Calculated properties

Formula	Symmetry	System	Functional	Remark	Result	measured
MgZnSn2O6	R3	-	HSE06@PBE	-	calculated energy band gap 3.51 eV	-
H2ZnO2	-	2D slab, ε_biax = +2% in plane	PBE+D3	-	ionisation energy 4.22 eV	-
Ba2PbSnO6	Fm-3m	-	DFT-PBEsol	-	formation enthalpy -2.06 eV atom⁻¹	-
InGaAl3N5	R3m	biaxial ε∥ = +1%, (0001) plane	DFT-r2SCAN	-	harmonic mean of the directional hole effective masses 0.716 m₀	-
CsBiF4	R-3m	at 1.5 GPa	DFT-r2SCAN	doubtful	electron band mass 1.26 m₀	-
GeSe (germanium(II) selenide)	-	2D slab	r2SCAN+rVV10	-	harmonic mean of the directional hole effective masses 0.106 m₀	-
Hg6SSe2Te3	P3m1	-	DFT-r2SCAN	-	length of lattice vector a 4.488 Å; unit-cell parameter c 21.99 Å; density 7.691 g/cc; mean distance to the closest neighbouring atom 2.708 Å	-
GaInN2	P3m1	-	GW (G0W0 from PBE)	-	calculated minimum direct band gap 0.758 eV	In0.5Ga0.5N (alloy, wurtzite, P63mc): band gap = 1.75 eV (film, 295 K, optical absorption)
Ba2CuWO6	Fm-3m	+3.6% shear strain between [110] and [001]	DFT-PBEsol	doubtful	magnetization M 0.10 Bohr magnetons per atom	-
Bi2Al2As3Br3	-	2D slab	rVV10	-	mean distance to the closest neighbouring atom 2.534 Å; geometric thickness (center to center of the outermost atoms) 8.115 Å; length of lattice vector a 3.979 Å; lattice parameter b 6.996 Å; avg. NN distance at the Al site (6 neighbors) 2.852 Å	-
ordered Ga0.375Al0.625As	P3m1	P3m1 site ordering, fraction of unlike pairs = 38%	DFT-r2SCAN	-	configurational energy relative to the ordered P3m1 structure containing 25% unlike pairs 0.648 meV atom⁻¹	-
delta2-molybdenum mononitride	-	-	DFT-PBE	-	density of states within about 0.2 eV of the Fermi energy 0.461 states/eV per atom; average Fermi velocity 6.992 10⁵ m/s	-
L10 AuAg	-	biaxial ε∥ = +0.5%, (100) plane	DFT-PBE	-	cell volume per atom 17.9 A^3/atom	-
InGaNAs	P3m1	-	PET-OMAD-S+D3(BJ) (machine-learned potential)	-	Voigt–Reuss–Hill shear modulus 30.08 GPa; polycrystalline Young's modulus (Hill) 81.34 GPa; stiffness matrix element C11 129.5 GPa; stiffness matrix element C12 72.45 GPa; stiffness matrix element C13 61.76 GPa; stiffness matrix element C33 180.1 GPa	-
YGaN2	P3m1	-	DFT-PBE	-	cell volume per atom 15.1 A^3/atom	-
rutile WO2	P42/mnm	-	revPBE	-	cell volume per atom 11.4 A^3/atom	WO2 (P21/c): volume = 11.09 Å³/atom (diffraction)